Simulation summary

DFT-HSE06 run on triclinic Sc₂Y₂Te₃Se₂S₂ (P-1) finished: calculated bandgap = 0.74 eV
DFT-r2SCAN run on monoclinic V₂SrO₆ (C2/m) finished: formation energy per atom = -2.79 eV/atom
DFT-HSE06 run on tetragonal RuFeTiSi (P4/nmm) finished: calculated bandgap = 1.24 eV
r2SCAN+rVV10 run on tetragonal BiMnCs (P4/nmm), temperature: 300 finished: fractional four-phonon contribution to the inverse lifetime of heat-carrying phonons at 300 K from Boltzmann transport theory at the r2SCAN level = 16.3 %, mean free path above which phonons carry half of the heat at 300 K (Boltzmann transport, r²SCAN) = 22.4 nm
DFT-r2SCAN run on rhombohedral Sc₂CO (R-3m) finished: shear modulus G = 128 GPa, E-modulus = 308 GPa
r2SCAN+U run on rhombohedral WCa₃O₆ (R3) finished: mean atomic volume = 13.3 Å³/atom; vs measured: WCa3O6 (P21/c): volume = 12.91 Å³/atom (diffraction)
Boltzmann equation in PET-OMat, on a structure that the potential relaxed and DFT didn't run on orthorhombic Pt₂MgCuO₆ (Cmmm), temperature: 300 finished: fractional contribution of the wave-like channel to κph at T = 300 K from the BTE using a machine-learning potential (MLP) = 0.90 %, τ_4ph⁻¹/τ_tot⁻¹ for heat-carrying phonons at T = 300 K (machine-learned potential, Boltzmann equation) = 6.9 %, mean free path above which phonons carry half of the heat at 300 K (Boltzmann transport, machine-learned potential) = 80.7 nm, κ_lat (a axis, 300 K, MLIP-BTE) = 22.29 W/m-K, MLIP-BTE κl ∥ b at 300 K = 12.87 W/m-K, c-axis lattice thermal conductivity at 300 K from the Boltzmann transport equation with a machine-learned potential = 35.98 W/m-K
DFT-r2SCAN run on rhombohedral SrBaSbI (R3m) finished: volumetric mass density = 4.54 g/cm3, decomposition energy (negative if stable) = 8 meV/atom, cohesive energy per atom = 3.53 eV/atom